Computed values

compound  space group  system  theory  remark  result  observed
Y2IrPdC  P4/mmm, no. 123  -  PBEsol  -  density of states within about 0.2 eV of the Fermi level 0.421 states/eV per atom; shear modulus (Hill average) 59.07 GPa; Young's modulus (Hill average) 154.5 GPa; elastic constant C11 221.6 GPa; elastic constant C12 49.07 GPa; elastic constant C13 65.55 GPa  -
BaCaGa  P-1  -  PBEsol  -  density of states within about 0.4 eV of the Fermi level 0.763 states/eV per atom  -
Li2GeSe2Te  Imm2  -  GAM  -  mean electron mass 0.35 m_e  -
LiCaBr3  R3c, no. 161  -  SevenNet-0 (machine-learned potential)  -  volume 29.1 Å³/atom  -
β-molybdenum monoboride  -  +2.4% biaxial strain in the (100) plane  r2SCAN  -  volume 10.6 Å³/atom  unstrained MoB (I41/amd): volume = 10.23 Å³/atom (diffraction)
BaB2HfO6  R-3  -  HSE06  -  mean electron mass 1.17 m_e  -
Ni2In3  P-3m1  +2% biaxial strain in the (11-20) plane  MS0  -  density of states within about 0.2 eV of the Fermi level 0.318 states/eV per atom  -
Sn3S2Se4  P-3m1, no. 164  -  LDA  without LO-TO splitting  top optical phonon 317 cm-1  -